Computed values

pyrochlore Zr2Nd2O7 / vdW-DF2 / unit cell dimension a: 10.933 angstrom; vs measured: a = 10.651 Å (cubic pyrochlore, 300 K, powder XRD)
AlCaLiF6 (LiCAF) / SCAN / unit cell dimension a: 4.969 angstrom / length of lattice vector c: 9.622 angstrom; vs measured: a = 5.008, c = 9.643 Å
Heusler MnCo2Ge / optB86b-vdW / unit cell dimension a: 5.689 angstrom; vs measured: a = 5.743 Å (L21, 298 K)
hcp Cd / optB86b-vdW / unit cell dimension a: 2.988 angstrom / length of lattice vector c: 5.594 angstrom; vs measured: a = 2.979, c = 5.616 Å (hcp, 293 K)
praseodymium lutetium selenide (PrLuSe3) (space group Cmcm, #63) / vdW-DF2 / unit cell dimension a: 4.149 angstrom / b: 13.538 angstrom / length of lattice vector c: 10.218 angstrom; vs measured: a = 4.005, b = 12.996, c = 9.865 Å (single crystal, 193 K, single-crystal X-ray diffraction, on the paper's own axes)
monoclinic WCaSr2O6 / vdW-DF3-opt2 / unit cell dimension a: 5.749 angstrom / b: 5.874 angstrom / length of lattice vector c: 10.010 angstrom / unit cell parameter beta: 125.20 deg; vs measured: a = 5.77, b = 5.854 Å (powder X-ray diffraction, on the paper's own axes)
skutterudite CoAs3 (space group Im-3, #204) / AM05 / unit cell dimension a: 8.139 angstrom; vs measured: a = 8.2 Å (skutterudite)
Tl2SeO4 (space group Pnma) / revPBE+D3 (remark: D3 may have made this false) / unit cell dimension a: 8.305 angstrom / b: 6.251 angstrom / length of lattice vector c: 11.319 angstrom; vs measured: a = 7.939, b = 6.084, c = 10.965 Å (diffraction, on the paper's own axes)
NaCl-type SmTe, 4f states included as valence states / r2SCAN / unit cell dimension a: 6.532 angstrom; vs measured: a = 6.595 Å
intermetallic HoPt3 (space group Pm-3m, #221) / PBE / unit cell dimension a: 4.108 angstrom; vs measured: a = 4.058 Å (diffraction)
Sc2ZnS4 thiospinel / rev-vdW-DF2 / unit cell dimension a: 10.472 angstrom; vs measured: a = 10.483 Å (spinel)
cubic TaC / revPBE / unit cell dimension a: 4.490 angstrom; vs measured: a = 4.45 Å
fcc Pt / B3LYP / unit cell dimension a: 4.009 angstrom; vs measured: a = 3.912 Å (fcc (A1))
hexagonal GaInO3 (space group P63/mmc, #194) / BLYP / unit cell dimension a: 3.394 angstrom / length of lattice vector c: 12.354 angstrom; vs measured: a = 3.31, c = 12.039 Å (diffraction)
KTP-type RbTiO5P / PBE / unit cell dimension a: 13.136 angstrom / b: 6.594 angstrom / length of lattice vector c: 10.671 angstrom; vs measured: a = 12.995, b = 6.518, c = 10.582 Å (diffraction, on the paper's own axes)
cattierite (CoS2) / PBE+D3 / unit cell dimension a: 5.434 angstrom; vs measured: a = 5.536 Å (pyrite)
potassium silver indium selenide (K2AgIn3Se6) (space group C2/c, #15) / rev-vdW-DF2 / unit cell dimension a: 11.743 angstrom / b: 11.735 angstrom / length of lattice vector c: 21.406 angstrom / unit cell parameter beta: 98.24 deg
thallium silver telluride (TlAgTe2) (space group I-4m2, #119) / PBEsol / unit cell dimension a: 3.408 angstrom / length of lattice vector c: 19.173 angstrom; vs measured: a = 3.92, c = 15.22 Å (298 K)
tetragonal Na3PS4 (space group P-421c) / r2SCAN+D3 / unit cell dimension a: 6.843 angstrom / length of lattice vector c: 7.020 angstrom; vs measured: a = 6.952, c = 7.076 Å (tetragonal)
iron manganese silicide (Fe2MnSi) (space group Fm-3m, #225) / LDA / unit cell dimension a: 5.469 angstrom; vs measured: a = 5.671 Å (experiment)
delafossite GaCuO2 / AM05 / unit cell dimension a: 2.978 angstrom / length of lattice vector c: 17.134 angstrom; vs measured: a = 2.98 Å (delafossite)
Ta2Rb3AsS11 (space group Cc, #9) / PBEsol / unit cell dimension a: 14.397 angstrom / b: 12.956 angstrom / length of lattice vector c: 9.497 angstrom / unit cell parameter beta: 98.46 deg
CeTe3 (space group Cmcm) / r2SCAN+rVV10 / unit cell dimension a: 4.394 angstrom / b: 26.108 angstrom / length of lattice vector c: 4.390 angstrom; vs measured: b = 26.02 Å (single crystal, X-ray diffraction, on the paper's own axes)
Bi2Ge3O9 (space group P63/m, #176) / r2SCAN+D3 / unit cell dimension a: 6.966 angstrom / length of lattice vector c: 9.830 angstrom; vs measured: a = 7.006, c = 9.786 Å (diffraction)